Calculated properties

SCAN+rVV10 run on cesium dichloroiodide (P6_3/mmc, no. 194) finished: volume = 51.2 Å³ per atom [experiment: CsICl2 (R-3m): volume = 35.27 Å³/atom (diffraction)]
BLYP run on K2PbHfTe4 (P2/m, no. 10), at 1 GPa finished: volume = 36.9 Å³ per atom